Calculations on Se2Cl2 (diselenium dichloride) in Aea2 with r²SCAN+D4 yield an E_form of -0.24 eV atom⁻¹. With HSE06, we obtain for InGaO3 in Pna21 a computed band gap Eg of 3.35 eV. Experimentally, InGaO3 (β-Ga2O3 type, C2/m) has a band gap of 3.3 eV (approximate). Calculations on Cd2SiO4 in I-4 with HSE06 yield a magnetic moment per atom of 0.00 μB per atom. With DD-RSH-CAM with spin-orbit coupling, we obtain for Zn5Sb2Br4 in C2 a computed excess of the smallest direct bandgap over the fundamental bandgap at the DD-RSH-CAM level of 0.00 eV. Calculations on Sr4SnS5 in I4/mmm with a calculation of effective masses (r²SCAN on HSE06's structure, without spin-orbit coupling) (remark: or more) yield a heaviest principal electron mass of 50 m_e and an effective hole mass mh* along the direction of largest mass of 50 m_e. Calculations on YZnSi in P-6m2 with r²SCAN+rVV10, for the best-conducting or the mean polarisation yield a photon energy for an interband contribution of 1 to the imaginary permittivity (light polarized along the best-conducting direction or polarization-averaged) of 0.85 eV and a lowest plasmon resonance energy (max-conductivity or avg. polarization) of 15.01 eV. With HSE06, we obtain for RaBaTi2O6 in R3m a computed direct gap Eg^dir of 4.19 eV. With r2SCAN, we obtain for Ba3GeO in Pm-3m a computed band gap Eg of 0.00 eV. Experimentally, Ba3GeO (Pnma) has an optical gap of 0.58 eV (at an unstated temperature, by diffuse reflectance, on a polycrystal). With PBEsol, we obtain for RbGeCl3 in R3m a magnetic moment per atom of 0.00 μB per atom. Calculations on antiperovskite La3InN with anisotropic Eliashberg theory in PBEsol yield an anisotropic Eliashberg Tc of 0.2 K. With PBEsol, we obtain for NaLi2PdAg2 in P4/mmm a computed band gap Eg of 0.00 eV. Calculations on Al3PS3 in Pm with DD-RSH-CAM yield a computed band gap Eg of 3.40 eV. Calculations on ZrNbCAs in P-3m1 with r2SCAN yield an E_form of -0.97 eV atom⁻¹. With PBEsol, we obtain for NaPd2In in I4/mmm a magnetic moment per atom of 0.00 μB per atom. With r2SCAN, we obtain for La4PtZn in Pmn2_1 a logarithmic average phonon frequency ω_log in r2SCAN of 6.2 meV, an intrinsic London penetration depth calculated with r²SCAN of 114 nm, a clean-limit coherence length (r2SCAN) of 32 nm, a relative spread of the superconducting gap Δk across the Fermi surface in r2SCAN of 14 % and a λ⟨ω²⟩ (r2SCAN) of 66 meV². With r2SCAN, we obtain for KCuS2 in C2/c a mean atomic volume of 27.0 Å^3/atom.